Simulation summary

When LaSc₃O₆ (space group R3̄, #148) is calculated with mBJ, the calculated E_gap is 5.00 eV.
We ran PBEsol on Ga2TaNbO8 (space group Cm) and found that its bulk modulus K is 185 GPa.
We ran SevenNet-0 (machine-learned potential) on Cs₃AgTe (space group P6₃/m, #176) and found that its bulk modulus K is 10 GPa.
When Ca₃CoC₄ (space group C2/m, #12) is calculated with PBEsol, the density of states within about 0.2 eV of the Fermi energy is 0.306 states/eV per atom.
When Ti₂PtS₃Se₃ (space group P3m1, #156) is calculated with rVV10 (remark: without LO-TO splitting), the ω_max(Γ) is 326 1/cm.
We ran PBEsol on AgMnAlTe₃ (space group Cm, #8) (remark: not the ground state) and found that its shear modulus (VRH average) is 13.78 GPa, its Young's modulus (Voigt–Reuss–Hill average) is 37.70 GPa, its maximum local spin moment is 4.263 μB, its Poisson's ratio from the Hill-averaged bulk and shear moduli is 0.367, its isotropic aggregate VP is 3.524 km/s and its vt (polycrystal) is 1.613 km/s.
When KTe (space group P6₃/mmc, #194) is calculated with PET-OMat-S (machine-learned potential) (remark: without LO-TO splitting), the ω_max(Γ) is 164 1/cm.
When HfTiSnO₆ (space group P312, #149) is calculated with HISS, the calculated minimum direct band gap is 4.943 eV.
We ran MACE-MPA-0 (machine-learned potential) on Ni4In7Sn (space group P-43m) and found that its bulk modulus K is 71 GPa.
When B₅N₂P₂As (space group I4̄m2, #119) is calculated with GFN1-xTB (tight binding), the orientationally averaged effective hole mass (harmonic average) is 0.355 m0, the shear modulus (VRH average) is 163.4 GPa, the Young's modulus (Voigt–Reuss–Hill average) is 389.4 GPa, the elastic tensor component C11 is 453.9 GPa and the elastic tensor component C12 is 47.42 GPa.
We ran PBEsol on BeCd₂S₂Se (space group I4̄m2, #119) (remark: without LO-TO splitting) and found that its ω_max(Γ) is 501 1/cm.
When Zr2Co2NiPd (space group C2/m) is calculated with r2SCAN, the lowest q = 0 optical phonon frequency ν_opt (minus sign if imaginary) is 25.12 1/cm.
When Ag₂ZnGeSe₂Te₂ (space group C2, #5) is calculated with LDA, the formation energy from the elements is -0.16 eV atom⁻¹.
We ran MACE-MPA-0 (machine-learned potential) on Lu2Hf2O7 (space group C2/m) (on the lattice of La2Hf2O7) and found that its lowest q = 0 optical phonon frequency ν_opt (minus sign if imaginary) is 37.76 1/cm.
When Cu5InGe (space group P4/mmm) is calculated with PBEsol, the calculated E_gap is 0.00 eV.
We ran HSE06 on AgAlSe₂ (space group P4̄m2, #115) (under biaxial strain of +0.75% in the (001) plane) and found that its calculated minimum direct band gap is 1.803 eV. Experimentally, unstrained AgAlSe2 (I-42d) has a band gap of 2.55 eV.